HSE06 with spin-orbit coupling gives Ga5As3Te3 (Pc) a HSE06+SOC band gap of 0.27 eV, a HSE06 spin splitting at the valence band maximum of 6 meV, a HSE06 linear spin-splitting constant α_VBM of 0.43 eV Å, a HSE06 Rashba fraction of the VBM spin texture of 77 %, a HSE06 VB-edge uniaxial spin fraction of 72 % and an overall single-axis fraction of the VBM spin texture (HSE06) of 51 %.
HSE06 with spin-orbit coupling gives hexagonal zinc telluride (#186) a HSE06+SOC band gap of 1.87 eV, a HSE06 spin splitting at the valence band maximum of 0.000 meV, a HSE06 linear spin-splitting constant α_VBM of 0.00 eV Å, a HSE06 Rashba fraction of the VBM spin texture of 0.00 %, a HSE06 spin-splitting energy ΔE at the CBM of 0.000 meV and a coefficient of the k-linear term in the conduction-band-edge spin splitting calculated with HSE06 of 0.07 eV Å. Experiment gives ZnTe (P63mc) a band gap of 2.3 eV (nanostructure, micro-photoluminescence of single nanowires at room temperature).